With PBE, we obtain for Zr2V3Pb3Si [P-62m] a net moment of 0.00 μB/atom.
With PBEsol, we obtain for Al2O3 [R3m, no. 160] (biaxially strained by +1.5% in the (0001) plane, cell otherwise fixed) a lowest optical phonon at the zone centre (negative if imaginary) of 217.4 cm⁻¹.
Calculations on Cu2WS2Se2 [Fmm2, no. 42] (P = 2 GPa) with HSEsol yield a theoretical band gap of 1.63 eV.
Calculations on ordered Sc0.25Al0.25In0.5N [P2/m, no. 10] with PBE yield a lattice constant a of 5.525 Å, a lattice constant b of 3.202 Å, a lattice constant c of 5.532 Å, a density of 6.434 g/cm³, a mean distance to the nearest neighbour of 2.205 Å and a β of the conventional cell of 109.4 °.
Calculations on CuAlSn [I4mm, no. 107] with AM05 yield a density of states within about 0.2 eV of the Fermi level of 0.368 states/eV per atom and a mean Fermi velocity of 11.75 10⁵ m/s.
Calculations on monoclinic LaNbO4 (+1.5% (001) biaxial strain) with CHGNet 0.3.0 (machine-learned potential) yield an energy relative to the unstrained cell of 1.051 meV/atom and a mean in-plane stress, positive in tension of 1.096 GPa.
With LDA, we obtain for GeBi2Se4 [R-3m, no. 166] a bulk modulus of 57 GPa.
Calculations on InGaAlP3 [Imm2, no. 44] (+1.5% (001) biaxial strain) with LDA yield a theoretical band gap of 1.12 eV.
With PW91, we obtain for Ge2Sb2S5 [P-3m1, no. 164] (in the unit cell of Ge2Ga2S5) (remark: doubtful) a density of states within about 0.2 eV of the Fermi level of 0.046 states/eV per atom.
With PBE, we obtain for WVSe4 [Cmmm, no. 65] an energy of formation of -0.31 eV/atom.
With vdW-DF-C09, we obtain for CdCl2-type NiCl2 [R-3m] (-2% biaxial strain in the (0001) plane) a theoretical band gap of 0.67 eV. Experimentally, unstrained NiCl2 (R-3m) has a band gap of 4.7 eV (single crystal, 100 K, photoconductivity).
With PBEsol, we obtain for In [Pm-3m, no. 221] a volume of 27.3 Å³/atom. In the lab, In (I4/mmm) shows a volume of 26.14 Å³/atom (diffraction).
With r2SCAN, we obtain for Hf2Ti3B2C3 [Cm, no. 8] a density of states within about 0.2 eV of the Fermi level of 0.290 states/eV per atom.
Calculations on Ba2ZrPbO6 [I4/m] (-0.8% biaxial strain in the (001) plane) with PBEsol yield a theoretical smallest direct gap of 2.251 eV.
With LDA (VWN), we obtain for TiSe2 [P-3m1, no. 164] (in the unit cell of HfSe2) (remark: doubtful) a density of states within about 0.2 eV of the Fermi level of 0.299 states/eV per atom.
Calculations on InGaNSb [P3m1] with PBE yield a density of states within about 0.2 eV of the Fermi level of 0.252 states/eV per atom.
With HSE06@PBE, we obtain for a sheet of Mo3WS8 (+3.2% biaxial strain in its plane) an electron affinity of 4.36 eV.
With GW (G0W0@PBE), we obtain for cubic CaTiO3 (P = 1.5 GPa) a theoretical smallest direct gap of 3.887 eV. In experiments on CaTiO3 (orthorhombic perovskite, Pnma) at ambient pressure, the smallest direct gap is 3.5 eV (Gamma-Gamma, approximate).
Calculations on ordered Cd0.8Hg0.2S [I-4m2, no. 119] with TPSS yield a volume of 26.3 Å³/atom.
With PET-OMat-S (machine-learned potential), we obtain for ZrTi5N6 [C2/m, no. 12] an energy of formation of -1.76 eV/atom.
With HSE06@PBE, we obtain for a free-standing 2D crystal of SnBiSbTe4 a theoretical band gap of 0.93 eV.
Calculations on ordered Sc0.5In0.5N [P4/mmm, no. 123] (uniaxial [100] strain of -1%) with GW (G0W0@PBEsol) yield a theoretical smallest direct gap of 1.423 eV.
Calculations on NaTlZn2F6 [Pmm2, no. 25] with SevenNet-0 (machine-learned potential) (remark: without LO-TO splitting) yield a top optical phonon of 437 cm-1.
Calculations on D022 VNi3 [I4/mmm] (+0.5% uniaxial strain along [001]) with PBEsol yield a density of states within about 0.2 eV of the Fermi level of 0.665 states/eV per atom, a mean Fermi velocity of 2.734 10⁵ m/s, an energy relative to the unstrained cell of 0.198 meV/atom and a uniaxial stress, positive in tension of 1.141 GPa.
Calculations on Nb2TaRe [P2/m, no. 10] with PBEsol yield a lowest optical phonon at the zone centre (negative if imaginary) of 136.4 cm⁻¹.
Calculations on TaTi2PtSi4 [Pmmm, no. 47] with PET-OMat-S (machine-learned potential) yield an energy of formation of -0.42 eV/atom.
With PBEsol, we obtain for ordered NiSi0.25Ge0.75 [Cm, no. 8] a volume of 12.8 Å³/atom.
Calculations on CaLaAg4Ge4 [C2/m, no. 12] (in the unit cell of CaLaCu4Ge4) with PBE yield a theoretical band gap of 0.00 eV.
With PBEsol, we obtain for galena (PbS) [Fm-3m] a density of 7.746 g/cm³, a mean distance to the nearest neighbour of 2.949 Å, a lattice constant a of 5.898 Å and a mean distance from the S site to its 6 nearest neighbours of 2.949 Å. Measurements on PbS (Fm-3m) find a density of 7500 kg/m³ (cubic, 299 K) and a = 5.94 Å (300 K).
With LDA, we obtain for PbZnS2 [R3m, no. 160] a density of 5.659 g/cm³, a mean distance to the nearest neighbour of 2.418 Å, a lattice constant a of 3.838 Å, a lattice constant c of 23.24 Å and a mean distance from the Zn site to its 4 nearest neighbours of 2.321 Å.
With LDA, we obtain for AlP [P63mc, no. 186] (in the unit cell of AlAs) a lowest optical phonon at the zone centre (negative if imaginary) of 114.1 cm⁻¹ and a mean electronic relative permittivity of 8.639. Experiment gives unstrained AlP (sphalerite, F-43m) an electronic permittivity of 7.5 (derived from refractive index measurements).
Calculations on Cr2Tl [I4/mmm] with PBE yield a density of states within about 0.2 eV of the Fermi level of 0.969 states/eV per atom and a mean Fermi velocity of 2.901 10⁵ m/s.